Fe1 Ni3 Pd1 Re3 [#99] | SevenNet-l3i5 (machine-learned potential) (remark: without LO-TO splitting) | maximum zone-center phonon frequency (no LO-TO splitting): 353 cm-1
Na3 Se4 V1 [#71] | MACE-MPA-0 (machine-learned potential) (remark: without LO-TO splitting) | maximum zone-center phonon frequency (no LO-TO splitting): 368 cm-1
Ga5 Pd1 Ru4 [#123] | PBEsol (remark: without LO-TO splitting) | maximum zone-center phonon frequency (no LO-TO splitting): 230 cm-1
Pt3AgRu4 [P2/m] | PET-OMat-S (machine-learned potential) (remark: without LO-TO splitting) | maximum zone-center phonon frequency (no LO-TO splitting): 225 cm-1
Ag1 Pd2 Sb1 [#123] | r²SCAN (remark: without LO-TO splitting) | maximum zone-center phonon frequency (no LO-TO splitting): 173 cm-1
Ba2 O6 Ru1 Ti1 [#123] | PBEsol (remark: without LO-TO splitting) | maximum zone-center phonon frequency (no LO-TO splitting): 660 cm-1
Co2 Si2 V1 [#139] | HSE06 (remark: without LO-TO splitting) | maximum zone-center phonon frequency (no LO-TO splitting): 587 cm-1
Hf1 Si2 Ta2 [#127] | MACE-MPA-0 (machine-learned potential) (remark: without LO-TO splitting) | maximum zone-center phonon frequency (no LO-TO splitting): 369 cm-1
Au1 La1 Pb1 [#186] | SevenNet-l3i5 (machine-learned potential) (remark: without LO-TO splitting) | maximum zone-center phonon frequency (no LO-TO splitting): 110 cm-1
Ag5 Ba1 Mg1 P2 [#123] | MACE-MPA-0 (machine-learned potential) (remark: without LO-TO splitting) | maximum zone-center phonon frequency (no LO-TO splitting): 247 cm-1
Bi5 In1 Sr2 [#65] | BLYP (remark: without LO-TO splitting) | maximum zone-center phonon frequency (no LO-TO splitting): 99 cm-1
Al1 Ba2 Co1 [#160] | HSE06 (remark: without LO-TO splitting) | maximum zone-center phonon frequency (no LO-TO splitting): 255 cm-1
ordered GeS0.625Se0.125Te0.25 [#10] | MACE-MPA-0 (machine-learned potential) (remark: without LO-TO splitting) | maximum zone-center phonon frequency (no LO-TO splitting): 215 cm-1
C4F12O5Sb2 [C2/c], at 3 GPa | HSE06+D3(BJ) (remark: without LO-TO splitting) | maximum zone-center phonon frequency (no LO-TO splitting): 1715 cm-1
C4H6N4O4 [#148], at 6 GPa | rVV10 (remark: without LO-TO splitting) | maximum zone-center phonon frequency (no LO-TO splitting): 3411 cm-1
Cu1 Pd2 Sn1 [#123], on the lattice of Pd2AgSn | r²SCAN (remark: without LO-TO splitting) | maximum zone-center phonon frequency (no LO-TO splitting): 165 cm-1
Hg5 Mg2 S7 [#166] | SevenNet-l3i5 (machine-learned potential) (remark: without LO-TO splitting) | maximum zone-center phonon frequency (no LO-TO splitting): 294 cm-1
Ca6In2O [Fm-3m] | SevenNet-0 (machine-learned potential) (remark: without LO-TO splitting) | maximum zone-center phonon frequency (no LO-TO splitting): 266 cm-1
Al1 Cu2 F5 [#71] | PET-MAD-S 1.6 (machine-learned potential) (remark: without LO-TO splitting) | maximum zone-center phonon frequency (no LO-TO splitting): 704 cm-1
rock-salt ScN [Fm-3m] | PBEsol (remark: without LO-TO splitting) | maximum zone-center phonon frequency (no LO-TO splitting): 304 cm-1; vs measured: ScN (Fm-3m): highest zone-centre phonon 340.7 cm⁻¹ (film, spectroscopic ellipsometry)
ordered Rb0.5Li1.5S [#12] | SevenNet-0+D3(BJ) (machine-learned potential) (remark: without LO-TO splitting) | maximum zone-center phonon frequency (no LO-TO splitting): 454 cm-1
Co3 Fe1 Ni3 [#176] | PBEsol (remark: without LO-TO splitting) | maximum zone-center phonon frequency (no LO-TO splitting): 308 cm-1
Ge1 Hf1 S8 Zr2 [#21] | MACE-MPA-0 (machine-learned potential) (remark: without LO-TO splitting) | maximum zone-center phonon frequency (no LO-TO splitting): 364 cm-1
RuSiO4 [Cmmm] | PET-OMAD-S (machine-learned potential) (remark: without LO-TO splitting) | maximum zone-center phonon frequency (no LO-TO splitting): 865 cm-1